1. NbRh$_3$ in Pm-3m, cubic: r2SCAN meta-GGA zero point swelling 0.31 % of volume, volume at 300 K 14.56 Å³/atom, density at 300 K 11.45 g/cm³, static bulk modulus 273 GPa, bulk modulus at 0 K 269 GPa, bulk modulus at 300 K 264 GPa [experiment: volume = 14.34 Å³/atom (diffraction)]
2. Ag2Sc2TiS6 in P-31m: r2SCAN meta-GGA vibrational free energy (50 K) 35 meV/atom, vibrational free energy (100 K) 31 meV/atom, vibrational free energy (200 K) 13 meV/atom, vibrational free energy (298 K) -15 meV/atom, vibrational free energy (600 K) -145 meV/atom, vibrational free energy (1000 K) -375 meV/atom
3. rock salt yttrium bismuthide: PBEsol + spin-orbit coupling resistivity rise at 300 K 0.35 % per K, resistivity at 77 K 4.5 μΩ cm, current weighted mean free path at 300 K 20 nm, Drude lifetime at 300 K 28 fs, electronic thermal conductivity by Wiedemann Franz at 300 K 30 W/(m K), plasma energy 2.7 eV
4. La$_5$Y$_3$O$_{12}$ in I2$_1$2$_1$2$_1$, orthorhombic: r2SCAN meta-GGA mean longitudinal polar phonon 67 meV
5. Sb(SeO$_3$)F in P2$_1$/m, monoclinic, electron carriers: r2SCAN + spin-orbit coupling Seebeck coefficient at 300 K (doping 1e+18 per cm³) -660 μV/K, Seebeck coefficient at 300 K (doping 1e+19 per cm³) -462 μV/K, Seebeck coefficient at 300 K (doping 1e+20 per cm³) -268 μV/K, Seebeck coefficient at 300 K (doping 1e+21 per cm³) -100 μV/K
6. ordered Hg$_{0.5}$Cd$_{0.5}$S in P3m1, trigonal: r2SCAN+rVV10 and r2SCAN mean electronic permittivity 7.25
7. heideite (FeTi$_2$S$_4$): r2SCAN meta-GGA nearest neighbours (Fe–S) 2.41 Å, nearest neighbours (Ti–S) 2.42 Å
8. monoclinic lanthanum oxyorthosilicate: r2SCAN meta-GGA rms displacement along one axis at 298 K (La) 0.073 Å, rms displacement along one axis at 298 K (Si) 0.070 Å, rms displacement along one axis at 298 K (O) 0.093 Å
9. W3MoTe6Se2 in P-6m2, at 300 K: r2SCAN+rVV10 lattice thermal conductivity 22 W/(m K), isotopically pure lattice thermal conductivity 23 W/(m K), lattice thermal conductivity in 100 nm grains 9.7 W/(m K), lattice thermal diffusivity 14 mm²/s, isochoric heat capacity 1.61 MJ/(m³ K), heat capacity weighted anharmonic linewidth percent of frequency 0.33
10. CuGaI$_4$ in I-4, tetragonal: r2SCAN and r2SCAN+rVV10 (remark: signs depend on the cell's orientation) ions' part of the Pockels coefficient (r41) 2.46 pm/V, ions' part of the Pockels coefficient (r63) 1.08 pm/V, ions' part of the Pockels coefficient (r13) 0.35 pm/V, ions' part of the Pockels coefficient (r51) 0.54 pm/V
11. V$_4$O$_7$F$_5$ in P1, triclinic: r2SCAN+U calculated band gap 0.80 eV
12. Cu$_2$HgSiSe$_4$ in I-42m, tetragonal: r2SCAN + spin-orbit coupling (remark: The undoped crystal's own electrons and holes change the coefficient by 10 μV/K or more up to 10¹⁸ per cm³ at 300 K, up to 10¹⁹ at 600 K and up to 10²⁰ at 900 K, and the second set's often at heavier doping and lower temperature too. Those values, of which some even have their sign reversed, hang on the gap, and on giving electrons and holes the same relaxation time. r2SCAN usually makes a gap too narrow. HSE06 gives these bands a gap of 0.88 eV) undoped Seebeck coefficient (300 K) -263 μV/K, undoped Seebeck coefficient (600 K) -129 μV/K, undoped Seebeck coefficient (900 K) -108 μV/K